First-principles data

With PET-OMat-S (machine-learned potential), we obtain for hexagonal diamond Si (space group P63/mmc) an E − E(diamond structure) of 7.44 meV/atom.
Calculations on hcp Mg (space group P63/mmc) (at 4 GPa) with GGA-PBE yield a density of states within about 0.2 eV of the Fermi energy of 0.386 states/eV per atom, a ⟨vF⟩ of 9.783 10⁵ m/s, a direction-averaged ωp of 7.655 eV, a bare in-plane plasma frequency ωp,ab of 7.505 eV, an intraband plasma frequency ωp (E ∥ c) of 7.946 eV and a bulk resistivity × MFP, directional mean of 9.576 10⁻¹⁶ Ω m².
With DFT-LDA, we obtain for CsRbI2 (space group P4/mmm) a cell volume per atom of 48.6 A^3/atom.
With PBEsol on HSE06 bands + spin-orbit coupling, we obtain for zinc-blende InP (-1.2% [111] uniaxial strain) an electron mobility averaged over all directions at room temperature of 3672 cm²/Vs, a longitudinal electron mobility (parallel to stress, 300 K) of 3577 cm²/Vs, a mean transverse electron mobility (⊥ to the loading axis, 300 K) of 3720 cm²/Vs, a hole mobility μh at room temperature (averaged over directions) of 273.7 cm²/Vs, a 300 K mobility of holes in the loading direction of 580.4 cm²/Vs and a mean transverse hole mobility μh (⊥ loading axis, T = 300 K) of 120.3 cm²/Vs. Measurements on unstrained InP (F-43m) find an electron mobility of 4700 cm²/(V s) (300 K, Hall mobility, highest experimental value). Measurements on unstrained InP (cubic, F-43m) find a hole mobility of 150 cm²/(V s) (300 K).
With rSCAN, we obtain for ZnSe (space group Fm-3m) a cell volume per atom of 18.7 A^3/atom. Experimentally, ZnSe (F-43m) has a volume of 22.76 Å³/atom (diffraction).
Calculations on CdMgTe2 (space group P3m1) with HSE06@PBE yield a theoretical direct gap Eg,dir of 2.099 eV.
With GGA-PBEsol, we obtain for InBN2 (space group P-4m2) a me* of 0.16 m₀.
Calculations on cubic Laves phase W2Hf with PET-OMAD-S (machine-learned potential) yield a Hill shear modulus of 81.19 GPa, a Hill-averaged Young's modulus of 216.3 GPa, a C11 of 309.2 GPa, a C12 of 167.2 GPa, a C44 of 88.77 GPa and a Poisson's ratio (Hill) of 0.332.
With GGA-PBE, we obtain for PbMgSe2 (space group R-3m) a cell volume per atom of 25.7 A^3/atom.
Calculations on famatinite Cu3SbS4 (4 GPa) with PET-MAD-S 1.6 (machine-learned potential) yield a cell volume per atom of 18.5 A^3/atom. In the lab, Cu3SbS4 (I-42m) at ambient pressure shows a volume of 19.49 Å³/atom (diffraction).
Calculations on L10 PdAg with r2SCAN meta-GGA yield a density of states within about 0.4 eV of the Fermi energy of 0.452 states/eV per atom.
With GGA-PBEsol, we obtain for In2Li3 (space group R-3m) a cell parameter a of 4.695 Å, a c of 14.46 Å, a ρ_calc of 4.521 g/cm³ and a mean nearest-neighbour distance of 2.817 Å. In experiments on it, a = 4.748, c = 14.74 Å (diffraction).
With GGA-PBEsol, we obtain for TaTiN2 (space group P-6m2) (cell parameters taken from HfTaN2) a ρph(300 K) in the ab plane of 53.76 μΩ-cm, a phonon contribution to the c-axis resistivity at room temperature of 22.75 μΩ-cm, a λ of 0.544 and an electron mean free path at room temperature of 3.744 nm.
Calculations on RbCs3I4 (space group Pm-3m) with DFT-LDA yield a cell volume per atom of 50.4 A^3/atom.
With r2SCAN meta-GGA, we obtain for fluorite-type In2Au (+0.5% [001] uniaxial strain) a ρph(300 K) in the ab plane of 7.972 μΩ-cm, a phonon contribution to the c-axis resistivity at room temperature of 7.845 μΩ-cm, a λ of 0.413 and an electron mean free path at room temperature of 15.01 nm. In experiments on unstrained In2Au (Fm-3m), the resistivity is 6.3 μΩ cm (273 K) and the resistivity is 8 μΩ cm (295 K, quoted from Jan et al.).
Calculations on hexagonal-diamond Ge (space group P63/mmc) with PET-OMAD-S (machine-learned potential) yield a C44 of 37.02 GPa, a Poisson's ratio (Hill) of 0.218, a hardness (Vickers, empirical estimate) of 6.322 GPa, a longitudinal sound velocity vl (polycrystalline) of 4.683 km s⁻¹, a polycrystalline transverse sound velocity of 2.811 km s⁻¹ and an elastic Debye temperature θD of 326.7 K. Experimentally, Ge (Fd-3m) has a microindentation hardness of 7.644 GPa, a longitudinal speed of sound of 5.41 km/s, a transverse speed of sound of 3.26 km/s and a Debye temperature of 374 K (pure). Experimentally, Ge (diamond cubic, Fd-3m) has a Poisson's ratio of 0.278 (125 to 375 K).